Simulation summary

| crystal | symmetry | system | theory | volume per atom [Å³ per atom] | observed |
|---|---|---|---|---|---|
| Li2Te | P4/nmm | - | DFT-PBEsol | 21 | Li2Te (Fm-3m): volume 22.93 Å³/atom (diffraction) |
| NbAgCu4 | F-43m | - | optPBE-vdW | 14 | - |
| Al3GaLa | I4mm | - | PET-MAD-S 1.6 (machine-learned potential) | 20 | - |
| ZnPt2Sc | P4/mmm | - | r2SCAN+SOC | 16 | - |
| Al4CoIr2 | R-3m | - | rev-vdW-DF2 | 14 | - |
| B1 AlN | - | -1.6% uniaxial strain along [111] | MEAM (force field) | 8 | unstrained AlN (P63mc): volume 10.43 Å³/atom (diffraction) |
| IrTi2 | I4/mmm | - | DFT-r2SCAN | 15 | - |
| CdZnSe2 | R3m | -2% biaxial strain in the (0001) plane | SevenNet-l3i5 (machine-learned potential) | 26 | - |
| SrPbTe2 | R-3m | - | DFT-r2SCAN | 37 | - |
| YRb2KI6 | R-3 | - | DFT-r2SCAN | 49 | - |
| ordered Sc0.5Al0.5N | R-3m | - | SCAN+rVV10 | 10 | - |
| 1T-TaSe2 | P-3m1 | -2% uniaxial strain along [1-100] | DFT (LDA) | 20 | unstrained TaSe2 (P63/mmc): volume 21.75 Å³/atom (diffraction) |
| Mg2NiN2 | C2/m | - | r2SCAN+rVV10 | 12 | - |
| Hf3MgN4 | Pm-3m | - | DFT (LDA) | 11 | - |
| NaCa4B3N6 | Im-3m | - | SG4 | 13 | - |
| Sn2InAg | P4/mmm | - | DFT-HSE06 | 25 | - |
| Ba2InTaO6 | Fm-3m | - | PET-MAD-S 1.6 (machine-learned potential) | 14 | - |
| BiLi2RbBr3Cl3 | P1 | - | AM05 | 31 | - |
| CdZn2S3 | Imm2 | - | DFT-r2SCAN | 21 | - |
| WTaTi2C4 | P2/m | - | PET-OMat-S (machine-learned potential) | 11 | - |
| InGa4P4Sb | R3m | - | DFT (LDA) | 22 | - |
| GaRh7 | Fm-3m | - | DFT-r2SCAN | 14 | - |
| CoV6Se2 | P-62m | - | MACE-MPA-0 (machine-learned potential) | 13 | - |
| Ga3Sc6CdMg2 | Cmmm | - | PET-OMat-S (machine-learned potential) | 21 | - |